{"compound": "MnCoNi2", "space_group": "F-43m", "method": "AM05", "magnetic moment [μB/atom]": 1.45}
{"compound": "AgPd₂FeO₄", "space_group": "C2/m", "system": "(001)-plane biaxial strain: -3%", "method": "PBEsol", "magnetic moment [μB/atom]": 0.24}
{"compound": "MnFe₂Co", "space_group": "C2/m", "system": "-3.6% strain along the [100] axis, no transverse cell relaxation", "method": "LDA", "magnetic moment [μB/atom]": 2.09}
{"compound": "CoAg₂Al", "space_group": "P3m1", "system": "pressurized to 5 GPa", "method": "PBEsol", "remark": "doubtful", "magnetic moment [μB/atom]": 0.24}
{"compound": "GdPt₄In", "space_group": "F4̄3m", "system": "(001)-plane biaxial strain: -0.75%", "method": "rSCAN", "magnetic moment [μB/atom]": 1.18}
{"compound": "FeAu₄", "space_group": "R3̄m", "measured": "FeAu4 (alloy, Fm-3m): saturation moment per atom = 0.52 μB (saturation magnetisation at 5 K)", "method": "LDA", "magnetic moment [μB/atom]": 0.59}
{"compound": "Sr₂RuNbO₆", "space_group": "I4/m", "system": "(001)-plane biaxial strain: -1.5%", "method": "PBEsol", "magnetic moment [μB/atom]": 0.10}
{"compound": "NiCu₃Al", "space_group": "R3m", "system": "keeping the AgCu₃Al lattice", "method": "PBE", "magnetic moment [μB/atom]": 0.07}
{"compound": "Tl₅VO₅", "space_group": "C2/m", "method": "r2SCAN", "magnetic moment [μB/atom]": 0.00}
{"compound": "HfCrSb₂", "space_group": "P3̄m1", "system": "(0001) biaxial strain, ε∥ = +2%, ε⊥ = 0", "method": "LDA", "magnetic moment [μB/atom]": 0.00}
{"compound": "HfZr₂VTe₈", "space_group": "P3m1", "method": "LDA", "magnetic moment [μB/atom]": 0.11}
{"compound": "WVO₄", "space_group": "Pmn2₁", "system": "(010) biaxial strain, ε∥ = +3%, ε⊥ = 0", "method": "PBE", "magnetic moment [μB/atom]": 0.33}